Simulation summary

Q: What does DFT-r2SCAN give for Sc5As3P (Cmcm, orthorhombic)?
A: The mass density is 4.25 g cm⁻³, the energy above the convex hull of competing phases is 78 meV per atom, the cohesive energy is 4.96 eV/atom and the density of states at the Fermi level is 0.47 per eV per atom.

Q: What does DFT-r2SCAN give for Co3PtH (Pm-3m, cubic)?
A: The enthalpy of formation is 0.00 eV/atom.

Task: estimate the DFT-r2SCAN result for NpCu2Si2 (I4/mmm, tetragonal).
Answer: mass density 8.78 g cm⁻³, energy above the convex hull of competing phases -142 meV per atom, cohesive energy 4.81 eV/atom and density of states at the Fermi level 0.35 per eV per atom

Task: estimate the r2SCAN+U result for SrCrCl4 (I4/mcm, tetragonal).
Answer: enthalpy of formation -2.07 eV/atom

Q: What does DFT-r2SCAN give for Fe7Sb (Im-3m, cubic)?
A: The net magnetic moment μ is 2.33 μB per atom.

Task: estimate the PBE+D3 result for SbCl5 (P63/mmc, hexagonal).
Answer: mass density 2.61 g cm⁻³

Task: estimate the DD-r2SCANH with spin-orbit coupling result for TlLuTa2O8 (P2).
Answer: calculated band gap 4.64 eV

Q: What does r2SCAN+rVV10 give for ZnSi(OH)6 (Pc)?
A: The mass density is 3.41 g cm⁻³, the energy above the convex hull of competing phases is 14 meV per atom and the cohesive energy is 4.26 eV/atom.

Q: What does r2SCAN+rVV10 fit to orders, mean field give for MgV2Te2Se (Ama2) (transition: Néel)?
A: The molecular-field Néel point (fit to ordered spin states) is 632 K.

Task: estimate the DFT-PBE result for Mn3Pd (Pm-3m, cubic).
Answer: V/N 13.6 Å³ per atom

Q: What does the RPA on the volume (on PBEsol's orbitals) give for Na2SiO3 (Cmc21, orthorhombic)?
A: The equilibrium volume V0 within the random phase approximation (RPA) is 12.86 Å³ per atom.
When it is measured, the volume is 12.58 Å³/atom (diffraction).

Q: What does DFT-PBE give for GdCoO2 (R-3m, rhombohedral)?
A: The mass density is 6.29 g cm⁻³, the energy above the convex hull of competing phases is 258 meV per atom and the cohesive energy is 5.87 eV/atom.

Q: What does DFT-r2SCAN give for Li2ZrAs2 (P-3m1, trigonal)?
A: The enthalpy of formation is -1.03 eV/atom.

Task: estimate the DFT-PBE result for RbClO4 (I41/amd, tetragonal).
Answer: enthalpy of formation -0.63 eV/atom
When RbClO4 (Pnma) is measured, the formation enthalpy is -437.19 kJ/mol (298 K).

Q: What does DFT-HSE06 give for CrF3 (Imma, orthorhombic)?
A: The largest local moment is 2.42 Bohr magnetons, the μ0M is 0.00 T and the energy advantage of parallel spin alignment over the best alternative arrangement is -30 meV per magnetic atom.
In the lab, CrF3 (rhombohedral VF3 type, R-3c) shows an ordered moment of 3 μB (for Cr, neutron diffraction).

Task: estimate the r2SCAN+U result for BaNi4O8 (P-3m1, trigonal).
Answer: net magnetic moment μ 0.00 μB per atom